| Compound | Symmetry | System | expt. | Theory | Remark | Result |
|---|---|---|---|---|---|---|
| magnesium aluminate spinel | No. 227 | under 1.5 GPa | - | PBEsol | - | calculated Eg^dir 5.303 eV |
| Ga₂SiO₅ | No. 58 | ε_biax = +1% in the (010) plane, all other strains zero | - | PBE | doubtful | harmonic average of the effective mass of holes over crystal directions 4.115 m0 |
| Ga₂AlN₃ | No. 44 | - | Ga2AlN3 (alloy, P63mc): band gap = 4.09 eV (film, photoluminescence peak) | r2SCAN | - | calculated bandgap 2.96 eV |
| Ru₃Cu₂NiAl₆ | No. 65 | - | - | r2SCAN | - | density of states within about 0.4 eV of the Fermi energy 0.265 states/eV per atom |
| SrCaHf2O6 | P4/mmm | on the lattice of SrCaTi2O6 | - | PBEsol | - | calculated Eg^dir 3.791 eV |
| AlInGa₆Sb₈ | No. 216 | under 0.5 GPa | - | PBE | - | mean atomic volume 30.5 Å³/atom |
| InGaPAs | No. 160 | - | - | PBEsol | - | mean atomic volume 24.0 Å³/atom |
| Ti₂N₂O | No. 36 | at the lattice parameters of Ge₂N₂O | - | PBEsol | - | static εr 12.2 |
| VMoZn6 | P4/mmm | - | - | PET-MAD-S 1.6 (machine-learned potential) | - | bulk elastic modulus 134 GPa |
| potassium bifluoride (KHF₂) | No. 140 | +0.75% uniaxial strain parallel to [100] | - | PBE | - | conduction-band effective mass 0.57 m0 |
| Al₈As₇Sb | No. 6 | +2.4% [010] uniaxial strain, lateral dimensions fixed | - | TPSS | - | calculated bandgap 1.38 eV |
| chromium(II) selenide (CrSe) | No. 216 | - | CrSe (P63/mmc): volume = 17.97 Å³/atom (diffraction) | PBE | - | mean atomic volume 24.5 Å³/atom |
| PdAuAl₄ | No. 166 | under 7.5 GPa | - | PBE | - | a 4.150 Å; c-axis length 20.48 Å; density 6.710 g/cm³; mean nearest-neighbor separation 2.516 Å; d_min(Al–first shell) 2.492 Å; d_max from Al to its first coordination shell 2.930 Å |
| Ba₂AsVO₆ | No. 123 | - | - | PBE | doubtful | density of states within about 0.2 eV of the Fermi energy 0.185 states/eV per atom; spin polarisation near the Fermi level 17.69 % |
| magnesium silicon nitride (MgSiN₂) | No. 160 | at the lattice parameters of MgGeN₂ | MgSiN2 (Pna21): smallest direct gap = 6.35 eV (film, optical transmittance) | LAK | - | calculated Eg^dir 1.692 eV |
| Li₂ZnSnS₄ | No. 121 | -0.75% uniaxial strain parallel to [100] | - | r2SCAN | - | mean atomic volume 21.1 Å³/atom |
| Ba3ZrNb2O9 | P-3m1 | - | - | MACE-MPA-0 (machine-learned potential) | - | heat of formation -3.05 eV atom⁻¹ |
| RuRhCo | No. 44 | - | - | r2SCAN | - | magnetic moment 0.59 Bohr magnetons per atom |
| trigonal Se | P3221 | +1.6% biaxial strain in the (0001) plane | unstrained Se (hexagonal (gray, γ), P3121): a = 4.35, c = 4.96 Å (291 K); unstrained Se (hexagonal-rhombohedral (grey, metallic), P3121): density = 4.82 g/cm³ | PBE+D3(BJ) | - | a 4.123 Å; c-axis length 5.088 Å; density 5.253 g/cm³; mean nearest-neighbor separation 2.434 Å; d_min(Se–first shell) 2.434 Å; d_max from Se to its first coordination shell 2.434 Å |
| Cd2NbVO7 | Ima2 | - | - | PBE+U | - | a 7.147 Å; unit-cell parameter b 10.42 Å; c-axis length 7.490 Å |
| AlBN₂ | No. 8 | -0.8% (100) biaxial strain | - | PBEsol | - | static εr 9.4 |
| indium (In) | No. 194 | - | In (I4/mmm): volume = 26.14 Å³/atom (diffraction) | PBEsol | - | mean atomic volume 25.3 Å³/atom |
| WO3 | P4/nmm | - | WO3 (monoclinic, P21/c): formation enthalpy = -842.7 kJ/mol (298 K) | r2SCAN | - | heat of formation -2.30 eV atom⁻¹ |
| β-GaAlO₃ | No. 12 | +2.4% (010) biaxial strain | - | PBE | - | mean atomic volume 10.6 Å³/atom |